Computed values

At the LDA level, a 2D sheet of ordered W₀.₅Mo₀.₅S₂ [#8] (1 layer) shows an IP of 5.82 eV.

At the revPBE level, a neutral selenium antisite on the sulfur site (Se(S)) (site 2 of 3) in a sheet of ordered WS₁.₅Se₀.₅ (36-atom cell) (remark: doubtful) shows an IP of 5.09 eV.

According to r2SCAN, baddeleyite-type titanium dioxide(001) surface [#14] (10.0 Å film) has an IP of 8.02 eV. Measurements on TiO2 (P42/mnm) find an ionisation energy of 7.57 eV (single crystal, (001) face, UPS work function plus XPS valence-band edge).

At the PBE level, ordered Mg₀.₅Zn₀.₅O(110) surface [#123] (6.4 Å film) shows an IP of 4.58 eV.

According to PBEsol, GaAl₂PAs₂(112̄0) surface [#156] (7.9 Å film) has an IP of 5.37 eV.

At the rVV10 level, a sheet of GeBi2S2Te2 [R3m] (1 layer) (remark: doubtful) shows an IP of 5.77 eV.

At the PBE level, a slab cut parallel to the (100) plane of HfO₂ (hafnium oxide) (about 10 Å thick, with S for the outermost O) shows an IP of 6.56 eV.

At the WC level, Cd₂ZnS₂Se(100) surface [#119] (8.1 Å film) shows an IP of 5.74 eV.

According to PBE, the (11-20) surface of HfC [P63mc] (9.4 Å film) has an IP of 2.80 eV.

According to PBEsol, a sheet of SnPtS2Se2 [Pm] (1 layer) (remark: doubtful) has an IP of 5.79 eV.

At the PBE level, a 2D sheet of rhombohedral indium monoselenide (3 layers) shows an IP of 5.48 eV.

According to PBE, the (100) surface of Ga3NAs2 [Imm2] (7.6 Å film) has an IP of 5.21 eV.

At the TPSS level, a 2D sheet of Mg₂SnBr₆ [#12] (1 layer) shows an IP of 6.37 eV.

According to PBE0@PBE, the (100) surface of Li2Bi2Se3S [Imm2] (11.2 Å film) has an IP of 5.47 eV.

According to LDA, a 2D sheet of 2H-tungsten ditelluride (2 layers) has an IP of 4.84 eV.

According to r2SCAN, the (0001) surface of SnO₂ (tin dioxide) [#154] (8.4 Å film) has an IP of 7.71 eV. In experiments on SnO2 (P42/mnm), the ionisation energy is 8.6 eV.